1. K3NbO2S2 in Fmm2: HSEsol volume 26.5 Å³ per atom
2. M-YTaO4: DFT (r2SCAN) volume 12.3 Å³ per atom [expt.: YTaO4 (P2/c): volume 12.25 Å³/atom (diffraction)]
3. Cs3VSe4 in I-43m: DFT (PBE) net magnetic moment μ 0.00 μB/atom
4. SrCdI4 in C2/m: r²SCAN+rVV10 exfoliation energy per unit area 10.4 meV/Å², isolated-layer ionization energy IE (work function if metallic) 6.97 eV, net magnetic moment per unit area of a freestanding monolayer 0 μB per nm², calculated ΔE (lowest direct gap − fundamental gap, free-standing 1L) 0.06 eV, calculated bandgap difference ΔE_g (isolated layer minus bulk crystal) 0.35 eV
5. B2 ScCd in Pm-3m: DFT (r2SCAN) net magnetic moment μ 0.00 μB/atom
6. NaAgI2 in P4/mmm: DD-RSH-CAM with spin-orbit coupling calculated difference between the lowest direct and fundamental band gaps (E_dir − E_g) in DD-RSH-CAM 0.67 eV
7. Y2Mn2O7 in Fd-3m: r²SCAN+U net magnetic moment μ 0.55 μB/atom [expt.: saturation moment per atom 0.4818 μB (powder, 5 K, magnetization versus field)]
8. LaB4C2 in I4/mmm: DFT (r2SCAN) bulk modulus B 223 GPa
9. SrHfBiN in P4/nmm: hybrid DFT (HSE06) calculated bandgap 0.00 eV
10. Mn6Ir2N in P4/mmm: DFT (r2SCAN) energy relative to competing phases 5 meV/atom, DOS at E_F 0.39 per eV per atom
11. (H3O)YF4 in Cc: DFT (PBE) D_calc 3.15 g/cc, energy relative to competing phases 31 meV/atom, cohesive energy of the solid 4.61 eV per atom
12. CuVF6 in P2_1/c: r²SCAN+U D_calc 3.85 g/cc, energy relative to competing phases 56 meV/atom